As measured, BaTaO2N (cubic perovskite, Pm-3m) has a band gap of 1.7 eV (powder, UV-vis diffuse reflectance).
Task: estimate the HSE06 result for orthorhombic BTON [No. 46].
Answer: calculated minimum direct band gap 2.26 eV and calculated band gap in the presence of spin-orbit coupling 2.20 eV

Task: estimate the r2SCAN result for hexagonal SmMgCuAs<sub>2</sub> [No. 186].
Answer: density 5.82 g/cm³

Q: What does PET-OMAD, Reuss's bound at 300 K, on a structure that the potential relaxed and DFT didn't give for cubic Sc<sub>4</sub>Ru<sub>7</sub>Ge<sub>6</sub> [No. 229]?
A: The MLFF Reuss bound on the bulk modulus at T = 300 K is 159.9 GPa.

Task: estimate the r2SCAN+U result for Mg2CoMoO6 [R3].
Answer: density 4.72 g/cm³ and energy relative to competing phases 41 meV per atom

Q: What does r2SCAN give for orthorhombic Ca<sub>3</sub>AsN [No. 62]?
A: The rigidity modulus is 50 GPa and the elastic modulus (E) is 119 GPa.

Task: estimate the DD-r2SCANH with spin-orbit coupling result for trigonal SrCa<sub>2</sub>I<sub>6</sub> [No. 149].
Answer: calculated bandgap energy 5.51 eV

Experimentally, GaSeBr (phase not stated) has a density of 3.96 g/cm³.
Q: What does HSE06+D3 give for trigonal GaSeBr [No. 156]?
A: The calculated minimum direct band gap is 2.67 eV, the density is 4.74 g/cm³ and the energy relative to competing phases is 15 meV per atom.

Q: What does r2SCAN+rVV10 give for trigonal Rh<sub>3</sub>CuSb<sub>2</sub> [No. 164]?
A: The calculated bandgap energy is 0.00 eV.

Q: What does r2SCAN+rVV10 give for Li2Ge3ON4 [Cm]?
A: The mean atomic volume is 10.8 Å^3/atom.

Task: estimate the r2SCAN+rVV10 with independent particles and HSE06's gap, at 589 nm result for tetragonal CsBr<sub>2</sub>F [No. 123].
Answer: birefringence at 589 nm (if below the direct band gap) 0.937

Task: estimate the r2SCAN result for tetragonal Pd<sub>5</sub>HgSb [No. 123].
Answer: density 11.64 g/cm³, energy relative to competing phases 9 meV per atom, cohesive energy 3.68 eV/atom and density of states at the Fermi energy 0.32 per eV per atom

Task: estimate the r2SCAN result for monoclinic CuZnS<sub>4</sub> [No. 14].
Answer: calculated bandgap energy 0.00 eV